First-principles data

At the TM level, C11b Cr2Al [I4/mmm] (+1.5% uniaxial strain along [001]) shows a density of states within about 0.2 eV of the Fermi level of 0.830 states/eV per atom, a mean Fermi velocity of 2.850 10⁵ m/s, an energy relative to the unstrained cell of 2.003 meV/atom and a uniaxial stress, positive in tension of 3.542 GPa. According to r2SCAN, LiZnCdGaSe<sub>4</sub> [I-4, #82] ((110) in-plane biaxial strain of +0.75%) has a hole mass (harmonic mean over directions) of 0.411 m_e, an energy relative to the unstrained cell of 0.783 meV/atom and a mean in-plane stress, positive in tension of 0.623 GPa. According to TASK, C6H2B2Cl2O4 [P-1] (at 2 GPa) (remark: doubtful) has an electron effective mass of 2.01 m_e. At the rev-vdW-DF2 level, CoAsO<sub>4</sub> [Pnc2, #30] (remark: doubtful: two programs disagree under rev-vdW-DF2) shows an electron effective mass of 1.21 m_e. As measured, CuPS3 (P42/mnm) at ambient pressure has a band gap of 2.2 eV (298 K, UV-vis diffuse reflectance). At the GAM level, CuPS3 [P42/mnm] (at 1 GPa) shows a calculated smallest direct gap of 1.640 eV. At the PET-OMAD-S (machine-learned potential) level, SrMg<sub>5</sub>Ga<sub>2</sub> [Immm, #71] shows a volume of 23.6 Å³/atom. According to MACE-MPA-0 (machine-learned potential), Ni<sub>6</sub>RhCo [P4/mmm, #123] has an elastic constant C44 of 134.1 GPa, a Poisson's ratio (Hill average) of 0.303, a longitudinal speed of sound in a polycrystal of 6.114 km/s, a transverse speed of sound in a polycrystal of 3.249 km/s and an elastic Debye temperature of 479.6 K. According to rVV10, C<sub>20</sub>H<sub>10</sub>N<sub>4</sub>S<sub>2</sub> [P-1, #2] (remark: without LO-TO splitting) has a highest zone-center phonon of 3184 cm-1. At the LDA level, WCo<sub>2</sub>Al [Fm-3m, #225] (at the lattice parameters of TaCo<sub>2</sub>Al) shows a density of states within about 0.2 eV of the Fermi level of 1.150 states/eV per atom, a mean Fermi velocity of 2.099 10⁵ m/s, a spin polarisation near the Fermi level of -47.81 % and a largest spin moment on one atom of 0.691 μB. As measured, unstrained SiC (3C, F-43m) has a smallest direct gap of 6.0 eV (298 K). According to GFN1-xTB (tight binding), 87R-SiC ((0001) in-plane biaxial strain of +1.6%) has a calculated smallest direct gap of 2.997 eV. When unstrained Co2MnGa (L21 full Heusler (Cu2MnAl type), Fm-3m) is measured, the saturation moment per atom is 1.012 μB (magnetometry). At the PBEsol level, L21 Co<sub>2</sub>MnGa (-2.4% strain along [110], no Poisson relaxation) shows a magnetic moment of 1.01 μB/atom. According to r2SCAN, Sn3Pb [I-42d] has a volume of 29.0 Å³/atom. According to r2SCAN, gadolinium aluminum garnet (Gd<sub>3</sub>Al<sub>5</sub>O<sub>12</sub>) has a volume of 11.1 Å³/atom. According to HSE06, VCd<sub>3</sub> [Pm-3m, #221] (remark: doubtful: it includes the strain energy of another functional's geometry) has a formation energy of 0.05 eV/atom. According to MS-PBEl, VRu<sub>3</sub> [Pm-3m, #221] has a density of states within about 0.2 eV of the Fermi level of 1.126 states/eV per atom and a mean Fermi velocity of 4.512 10⁵ m/s. At the PBEsol level, Cr<sub>6</sub>Al<sub>2</sub>O [P-3m1, #164] shows a calculated band gap of 0.00 eV. According to PET-MAD-S 1.6 (machine-learned potential), AgCuIn [I4/mmm, #139] has a lowest optical phonon at the zone centre (negative if imaginary) of 52.98 cm⁻¹. According to SevenNet-0 (machine-learned potential), Ag<sub>2</sub>Zn<sub>5</sub>Al [I4/mmm, #139] (initial space group I4/mmm) has a lowest optical phonon at the zone centre (negative if imaginary) of 37.80 cm⁻¹. According to PET-MAD-S 1.6 (machine-learned potential), Sr<sub>2</sub>ZnF<sub>6</sub> [I4/mmm, #139] has a volume of 13.6 Å³/atom. At the r2SCAN+SOC level, LuCu<sub>2</sub>Al<sub>3</sub> [P6/mmm, #191] shows a calculated band gap of 0.00 eV. According to EAM (force field), PtCu<sub>5</sub>Co<sub>4</sub> [P3m1, #156] has a shear modulus (Hill average) of 50.14 GPa, a Young's modulus (Hill average) of 135.2 GPa, an elastic constant C11 of 227.4 GPa, an elastic constant C12 of 136.5 GPa, an elastic constant C13 of 88.58 GPa and an elastic constant C33 of 257.6 GPa. At the rVV10 level, La<sub>2</sub>S<sub>2</sub>Se [R-3m, #166] (remark: doubtful: it includes the strain energy of another functional's geometry) shows a formation energy of -2.11 eV/atom. According to PBEsol, LaPdInGa<sub>2</sub> [Imm2, #44] ((100) in-plane biaxial strain of +4.5%) has a density of states within about 0.2 eV of the Fermi level of 0.591 states/eV per atom, an energy relative to the unstrained cell of 33.15 meV/atom and a mean in-plane stress, positive in tension of 4.945 GPa. According to N12, Lu2ScAlO6 [C2/m] (+3% uniaxial strain along [010]) has an electron effective mass of 0.64 m_e.